Simulation summary

Crystal  Symmetry  Case  Theory  Remark  Result  experiment
defect chalcopyrite Al₂HgTe₄  -  at 4 GPa  DFT-PBEsol  -  average electron effective mass 0.24 m₀  -
MoO₃-II  -  +1% [010] uniaxial strain, lateral dimensions fixed  HSE06@PBE  -  theoretical lowest direct bandgap 4.216 eV  MoO3 (orthorhombic alpha-MoO3, Pnma): smallest direct gap 3.2 eV (nanostructure, diffuse reflectance spectroscopy)
FePt₂Co  R3̄m, #166  -  PET-OMat-S (machine-learned potential)  -  G_VRH 91.41 GPa; modulus of elasticity (Hill average) 234.8 GPa; C11 328.7 GPa; C12 119.4 GPa; C13 100.3 GPa; C33 334.2 GPa  -
AlCoNb₂S₂  Pm, #6  -1.5% uniaxial strain parallel to [100]  DFT-PBE  -  average DOS within approximately ±0.2 eV of the Fermi level 0.376 states/eV per atom; energy difference ΔE with respect to the unstrained lattice 2.673 meV/atom; uniaxial tensile stress (negative in compression) -3.697 GPa  -
B-Ta₂O₅  -  -  DFT-PBE  -  theoretical lowest direct bandgap 3.238 eV  Ta2O5 (Amm2): band gap 4.0 eV (powder, diffuse reflectance)
ZnMn₃N  Pm3̄m, #221  -  BLYP  not the ground state  theoretical bandgap 0.0 eV  -
ReMoW₂S₈  P3m1, #156  at 2 GPa  GFN1-xTB (tight binding)  doubtful: it relaxed to a cell whose proportions differ from the given one's by over 8%  volume per atom 17 Å³ per atom  -
Al₂GaN₂As  Imm2, #44  -  DFT-PBE  -  B_0 124 GPa  -
TaLi₂SbO₆  R3̄, #148  -  SevenNet-0 (machine-learned potential)  -  B_0 138 GPa  -
PbSi₉  I4̄, #82  -  GFN1-xTB (tight binding)  -  volume per atom 23 Å³ per atom  -
InCaLiF₆  P3̄1c, #163  -  DFT-r2SCAN  doubtful: it includes the strain energy of another functional's geometry  E_f -3.3 eV/atom  -
PbRbI₂Br  P4/mmm, #123  at 2 GPa  PET-OMat-S (machine-learned potential)  -  volume per atom 44 Å³ per atom  -
SnHgAg₂  F4̄3m, #216  -  AM05  -  E_f 0.1 eV/atom  -
TiSiC₂  P3m1, #156  +0.5% uniaxial strain parallel to [0001]  PET-MAD-S 1.6 (machine-learned potential)  without LO-TO splitting  ω_max(Γ) 787 1/cm  -
Ni3S2  R32  +2.4% biaxial strain in the (11-20) plane  DFT (LDA)  -  volume per atom 13 Å³ per atom  unstrained Ni3S2 (R32): volume 13.60 Å³/atom (diffraction)
NbIrAl2  I-4m2  -  DFT-r2SCAN  -  volume per atom 15 Å³ per atom  -
CdPbSe₂  R3̄m, #166  +1.5% (0001) biaxial strain  TPSS  -  theoretical bandgap 0.5 eV  -
Sc4N3F3  C2  -  DFT-PBEsol  -  volume per atom 13 Å³ per atom  -
HfNiGe  F-43m  -  DFT-r2SCAN  -  average electron effective mass 0.65 m₀  -
FePI  Pmn21  -1% uniaxial strain along [010]  revPBE  without LO-TO splitting  ω_max(Γ) 384 1/cm  -
SiSn  Fm3̄m, #225  -  GFN1-xTB (tight binding)  -  total-energy difference E − E_P3m1 -139.8 meV/atom  -
Pt2ZnAg  P4/mmm  -1% biaxial strain in the (001) plane  DFT-PBEsol  doubtful  average DOS within approximately ±0.2 eV of the Fermi level 0.522 states/eV per atom; average electron speed at the Fermi level 5.173 10⁵ m/s; energy difference ΔE with respect to the unstrained lattice 2.215 meV/atom  -
HfRhGe  P-62m  +1.5% biaxial strain in the (0001) plane  PET-OMAD-S (machine-learned potential)  -  volume per atom 16 Å³ per atom  -
FeNiB2  I-4m2  -  DFT-PBE  -  volume per atom 8 Å³ per atom  -
Pt₆MoNb  P6̄m2, #187  +2% uniaxial strain parallel to [0001]  DFT-r2SCAN  -  mean transverse strain ε_trans -0.536 %  -
Cs2BaHfS4  P-3m1  -  PET-OMat-S (machine-learned potential)  -  G_VRH 12.03 GPa; modulus of elasticity (Hill average) 31.01 GPa; C11 44.66 GPa; C12 23.68 GPa; C13 10.87 GPa; C33 42.34 GPa  -
InAl5  P2/m  +1.2% uniaxial strain along [001]  PET-MAD-S 1.6 (machine-learned potential)  -  volume per atom 18 Å³ per atom  -
InAlPAs  Pmm2  -  DFT-PBEsol  -  lowest optical phonon frequency at Γ (imaginary shown as negative) 75.78 1/cm  -
Sr2BiNbO6  I4/m  at 5 GPa  DFT-PBEsol  -  average electron effective mass 0.58 m₀  -
TiMg₄N₄  P4̄3m, #215  in the unit cell of Mg₄ZrN₄  HSEsol  -  theoretical bandgap 3.3 eV  -
pyrite-type OsS₂  -  -  vdW-DF  -  volume per atom 16 Å³ per atom  volume 14.79 Å³/atom (diffraction)
hcp Fe  -  -  PET-OMat-S (machine-learned potential)  without LO-TO splitting  ω_max(Γ) 294 1/cm  -